When C3S2 [Cmce] (at 2 GPa) is calculated with HSE06+D3, the computed bandgap is 2.25 eV.
We ran HSE06 on orthorhombic ordered Ga<sub>0.75</sub>Al<sub>0.25</sub>P<sub>0.25</sub>As<sub>0.75</sub> [Pmm2, no. 25] and found that its computed bandgap is 1.90 eV.
We ran r2SCANh on trigonal ordered In<sub>0.25</sub>Al<sub>0.75</sub>N [P3m1, no. 156] and found that its computed bandgap is 2.51 eV.
When monoclinic AlWO<sub>4</sub> [C2/m, no. 12] (+1% (001) biaxial strain) is calculated with HSE06, the computed bandgap is 2.31 eV.
When orthorhombic ZnCu<sub>2</sub>SiSe<sub>2</sub>Te<sub>2</sub> [Fmm2, no. 42] (uniaxial [001] strain of -2%) is calculated with HSE06, the computed bandgap is 1.01 eV.
We ran GW (G0W0@HSE06) on rhombohedral KAl$_2$BiO$_6$ [R3] (at 8 GPa) and found that its computed bandgap is 2.35 eV.
We ran HSE06 on trigonal Zr<sub>2</sub>HfBa<sub>3</sub>O<sub>9</sub> [P-3m1, no. 164] and found that its computed bandgap is 4.83 eV.
We ran r2SCAN0 on monoclinic WTa<sub>2</sub>O<sub>8</sub> [Cm, no. 8] (at the lattice parameters of V<sub>2</sub>WO<sub>8</sub>) and found that its computed bandgap is 4.42 eV.
When trigonal SnMo<sub>3</sub>S<sub>7</sub>Te [P3m1, no. 156] (under uniaxial strain of +1% in the [1-100] direction, other dimensions fixed) is calculated with HISS+SOC, the computed bandgap is 0.00 eV.
We ran LC-ωPBE+SOC on InGa4AlNAs5 [Cm] and found that its computed bandgap is 4.14 eV.
We ran r2SCAN on hexagonal KTe [P6<sub>3</sub>/mmc, no. 194] and found that its computed bandgap is 0.98 eV.
In experiments on FeAgO2 (3-layer polytype, R-3m), the optical gap is 1.82 eV (powder, diffuse reflectance). We ran HSE06 on tetragonal FeAgO<sub>2</sub> [I-42d, no. 122] and found that its computed bandgap is 2.14 eV.
Experimentally, unstrained Mn (β, P4132) has a band gap of 0 eV (metallic, no gap). When rhombohedral Mn [R-3m, no. 166] (-1% (0001) biaxial strain) is calculated with HSE06, the computed bandgap is 0.00 eV.
We ran SOGGA on Sr3Ga3Ge2SbO14 [P321] (+3% biaxial strain in the (0001) plane) and found that its computed bandgap is 2.94 eV.
When orthorhombic TiW<sub>3</sub> [Pmm2, no. 25] (at the lattice parameters of W<sub>3</sub>Mo) is calculated with HSE06, the computed bandgap is 0.00 eV.
We ran r2SCAN on tetragonal GaAu<sub>2</sub>Ti<sub>3</sub> [P4/mmm, no. 123] and found that its computed bandgap is 0.00 eV.
When Hf3ON [R3m] is calculated with OFR2, the computed bandgap is 0.00 eV.
We ran r2SCAN on tetragonal Ag<sub>4</sub>Rh [I4/m, no. 87] and found that its computed bandgap is 0.00 eV.
When monoclinic ordered Ca<sub>2</sub>Mg<sub>0.5</sub>Zn<sub>0.5</sub>PAs [Cm, no. 8] is calculated with M11, the computed bandgap is 6.21 eV.
We ran B1WC on triclinic Na<sub>2</sub>AsPS<sub>4</sub> [P1, no. 1] and found that its computed bandgap is 2.51 eV.
Experiment gives unstrained Cu2O (Pn-3m) a band gap of 2.1 eV (298 K). When cubic Cu<sub>2</sub>O [Pn-3m, no. 224] (under uniaxial strain of +2.25% in the [111] direction, other dimensions fixed) is calculated with N12, the computed bandgap is 0.54 eV.
We ran M05-2X on orthorhombic ordered Ga<sub>0.8</sub>Al<sub>0.2</sub>P [Imm2, no. 44] and found that its computed bandgap is 4.06 eV.
When monoclinic NbAlO<sub>4</sub> [P2/c, no. 13] (-2% (100) biaxial strain) is calculated with evGW0@r2SCAN, the computed bandgap is 5.36 eV.
When trigonal MoNbSeTe<sub>3</sub> [P3m1, no. 156] (+1.5% (0001) biaxial strain) is calculated with rVV10, the computed bandgap is 0.00 eV.
When InAl3AsSb3 [R3m] is calculated with rMS-RPBEl (remark: doubtful: the gap is so narrow that the bands may be crossed or inverted), the computed bandgap is 0.14 eV.
We ran PBEsol+D3(BJ) on CdAlSiN3 [P21] and found that its computed bandgap is 2.04 eV.
We ran LC-ωPBE on PbSiO3 [Pm-3m] (-4.5% biaxial strain in the (001) plane) and found that its computed bandgap is 7.88 eV.
We ran PBEsol on Li4SrSb2 [R-3m] (+4.5% shear strain between [1-100] and [0001]) and found that its computed bandgap is 0.45 eV.
In the lab, AlN (F-43m) shows a band gap of 5.34 eV (zincblende). When 3C-AlN is calculated with evGW0@r2SCAN, the computed bandgap is 5.24 eV.
When Y3Ru2Ni [P4/mmm] (+1% biaxial strain in the (110) plane) is calculated with PBEsol+DMFT, the computed bandgap is 0.00 eV.
When CdZn3SeTe3 [R3m] (at 8 GPa) is calculated with r2SCAN+D4, the computed bandgap is 1.79 eV.
When MnPtO4 [I41md] is calculated with PBEsol+DMFT, the computed bandgap is 1.10 eV.